DFT results

Bi1 Mn2 Sb1(112̄0) slab (space group P6̄m2, hexagonal), film 6.3 angstroms in thickness by WC → work function Φ 4.17 eV
Al1 Cu1 Ga1, (110)-cut slab, thickness ~8 Å, Si replacing the outermost Al atoms by DFT (PBEsol) → work function Φ 4.74 eV
B2 FeAl(110) slab, film 8.2 angstroms in thickness by DFT (r2SCAN) (remark: doubtful) → work function Φ 4.60 eV
VCoCu (space group Imm2), (010) surface, 7.0 Å film by DFT (PBEsol) → work function Φ 4.59 eV
Ca3Au (space group Pnma), (100) surface, 7.8 Å film by DFT (r2SCAN) → work function Φ 2.52 eV
As1 Si1 Ta1(100) slab (space group P4/nmm, tetragonal), film 5.2 angstroms in thickness by DFT-LDA → work function Φ 4.75 eV
α-Ta₂C(101̄0) slab, film 5.4 angstroms in thickness by DFT (PBEsol) → work function Φ 3.76 eV
Ge1 O4 Ru1(010) slab (space group Cmmm, orthorhombic), film 6.3 angstroms in thickness by DFT (r2SCAN) → work function Φ 6.34 eV
Ge1 Si1 Ti1(110) slab (space group F222, orthorhombic), film 6.3 angstroms in thickness by DFT (PBEsol) → work function Φ 4.71 eV
Mo1 N2 Zr1(112̄0) slab (space group P6̄m2, hexagonal), film 7.4 angstroms in thickness by DFT (r2SCAN) → work function Φ 3.74 eV
NbP (space group I41md), (110) surface, 3.5 Å film by DFT (PBE) → work function Φ 4.30 eV
Ir1 Si1(001) slab (space group P2₁3, cubic), film 9.5 angstroms in thickness by DFT (r2SCAN) → work function Φ 4.72 eV; vs measured: Ir1 Si1 (Pnma): work function 5.08 eV (photoemission in UHV)
NiO (space group Fm-3m), (110) surface, 5.7 Å film by DFT-LDA (remark: doubtful) → work function Φ 5.32 eV; vs measured: NiO (NaCl type, Fm-3m): work function 5.55 eV
C1 Ta1 W1(112̄0) slab (space group P3m1, trigonal), film 7.7 angstroms in thickness by DFT (PBEsol) → work function Φ 4.02 eV
Co1 Ni1 Pd2(110) slab (space group Pmmm, orthorhombic), film 6.4 angstroms in thickness by DFT (PBEsol) (remark: doubtful: the cells may differ in a second way, such as a distortion that only some of them made, so their differences needn't come from the stated change) → work function Φ 5.16 eV
In2 Ni3 Sb2(001) slab (space group C2/m, monoclinic), film 9.9 angstroms in thickness by DFT (PBEsol) → work function Φ 3.94 eV
TaVC2 (space group P4/mmm), (110) surface, 6.5 Å film by DFT (PBEsol) → work function Φ 3.82 eV
Ni1 Ru1 Si4(112̄0) slab (space group R3̄m, rhombohedral), film 7.7 angstroms in thickness by DFT (PBE) → work function Φ 4.83 eV
WC-type MoN(112̄0) slab (space group P6̄m2, hexagonal), film 7.1 angstroms in thickness by DFT-LDA → work function Φ 4.66 eV; vs measured: MoN (phase not stated): work function 5.33 eV (capacitor top electrode material)
Pd1 Sn4(110) slab (space group Ccce, orthorhombic), film 11.2 angstroms in thickness by DFT (r2SCAN) → work function Φ 4.20 eV
Ge2 Hf1 Pt1(100) slab (space group Pmn2₁, orthorhombic), film 7.6 angstroms in thickness by DFT-LDA → work function Φ 4.47 eV
B1 Ta1, (110)-cut slab, thickness ~11 Å, Nb replacing the outermost Ta atoms by DFT (PBE) → work function Φ 4.05 eV
graphite (C) (space group P6₃/mmc, hexagonal), isolated sheet, 3 layers thick by r2SCAN+rVV10 → work function Φ 4.31 eV; vs measured: C (P63/mmc): work function 4.8 eV (film, 7 layers, Kelvin probe force microscopy in ultra-high vacuum)
epsilon-HfH₂(100) slab, film 3.5 angstroms in thickness by DFT (PBEsol) → work function Φ 3.15 eV